First-principles data

compound; space group; method; average volume per atom [Å^3/atom]; observed
HfTi4Te10; P-3m1; r²SCAN+rVV10; 28; -
La6CoIn2; No. 189; r2SCAN; 31; -
Th2ZnGa3; No. 69; PBEsol; 22; -
Ba24Nb15O60(SeO4); No. 160; r2SCAN; 17; -
Sr2Ag2Al; No. 43; revTPSS; 27; -
ZnScCrS4; No. 74; r2SCAN; 19; -
CoNi6Al; No. 225; r2SCAN; 11; -
AsS2; P21; r²SCAN+rVV10; 23; -
TbMgAg; No. 189; r2SCAN; 23; -
Y4SnN3; No. 194; r²SCAN+rVV10; 18; -
Pd6CuGa2; No. 136; r2SCAN; 14; -
Sc3OsC4; Immm; r2SCAN; 12; volume = 11.51 Å³/atom (293 K, diffraction)
CuAlSnSe4; No. 82; r²SCAN+rVV10; 25; -
BaCu2SnS4; P3121; HSE06; 23; -
InAsTe3; No. 11; vdW-DF-cx; 29; -
B2 NiBe; -; r2SCAN; 9; -
Mn2Zn5Ga; No. 55; r2SCAN; 14; -
NaNb3O8; No. 11; r2SCAN; 16; NaNb3O8 (Pmmn): volume = 14.05 Å³/atom (diffraction)
scheelite-type LaAsO4; -; r2SCAN; 13; -
CaZn15Ge16O48; No. 146; r²SCANh; 10; -
Ni2O3; R-3c; r²SCAN+U; 9; -
LiScS2; R-3m; HSE06; 18; -
HfPtSi; No. 62; r2SCAN; 16; volume = 15.91 Å³/atom (diffraction)
Cs2HfO3; No. 36; r2SCAN; 26; -
RbPrCdTe3; No. 63; r²SCAN+rVV10; 37; -
ZrW2O8; No. 164; rev-vdW-DF2; 17; ZrW2O8 (P213): volume = 17.44 Å³/atom (diffraction)
Al6C3N2; R-3m; r2SCAN; 11; volume = 11.08 Å³/atom (diffraction)
ZrP2O7; No. 58; r2SCAN; 16; ZrP2O7 (Pbca): volume = 14.01 Å³/atom (diffraction)
Ag3ScCl6; No. 148; r2SCAN; 24; -
Tb2CuGe4O12; No. 2; r2SCAN; 13; volume = 13.33 Å³/atom (diffraction)
YAl7Te16O44; No. 1; r²SCANh; 15; -
PuCu4Ga; Cmmm; r2SCAN; 15; -